DFT results

crystal  space group  case  theory  remark  result  expt.
CoMnP  Pnma, orthorhombic  -  LDA  -  near-Fermi-level density of states (DOS, window half-width ≈ 0.4 eV) 0.482 states/eV per atom; DOS spin polarization near EF -24.14 %; largest on-site spin moment 2.970 μB  -
WMo3N4  P-6m2  +2% uniaxial strain along [1-100]  LDA  -  average volume per atom 9.9 A^3/atom  -
Te2W  -  isolated sheet  HSEsol  -  ionization energy 5.13 eV  -
O2PbZn  P4mm, tetragonal  -  LDA  -  average volume per atom 15.2 A^3/atom  -
C2GeSi2Sn  P3m1, trigonal  +2.4% biaxial strain in the (0001) plane  PBEsol  -  out-of-plane strain ε⊥ for the (0001) orientation -0.923 %  -
AlInO3  P63/mmc  -  PBEsol  -  ρ 5.767 g/cc; mean NN distance 1.940 Å; a 3.256 Å; c lattice constant 11.91 Å; mean bond length between the Al site and its 5 nearest neighbours 1.881 Å  -
CNbSiV  R3m, rhombohedral  -  LDA  -  enthalpy of formation -0.48 eV atom⁻¹  -
Li6S4Zn  P63mc, hexagonal  -  HSE06@PBE  -  computed energy gap 4.06 eV  -
AlSbTi6  P-6m2, hexagonal  at 7.5 GPa  PBE  -  average volume per atom 16.3 A^3/atom  -
MoSe4Te4W3  Pmm2, orthorhombic  -1% uniaxial strain along [001]  PBE+D3(BJ)  -  longest W–neighbour distance in the first coordination sphere 2.709 Å; mean strain normal to the load axis 0.200 %  -
Cd2O6SnTi  R3, rhombohedral  -1% biaxial strain in the (0001) plane  LAK  -  electron band mass 0.37 m0  -
AlSe  -  isolated sheet  WC  -  electron band mass 0.33 m0  -
polar orthorhombic O2Zr  -  -  SevenNet-0 (machine-learned potential)  -  average volume per atom 11.8 A^3/atom  volume 11.28 Å³/atom (diffraction)
NiSi  Pmmn  +2.4% uniaxial strain along [010], other dimensions held  r2SCAN  without LO-TO splitting  maximum zone-center phonon frequency (no LO-TO splitting) 413 1/cm  NiSi (Pnma): highest zone-centre phonon 398 cm⁻¹ (film, Raman scattering at room temperature)
cubic Pb2ScNbO6  Fm-3m  -  SCAN  -  hole effective mass mh* harmonically averaged over directions 0.471 m0  -
As2Ga3InP2  Pmm2, orthorhombic  -0.5% biaxial strain in the (001) plane  PBEsol  -  electron band mass 0.05 m0  -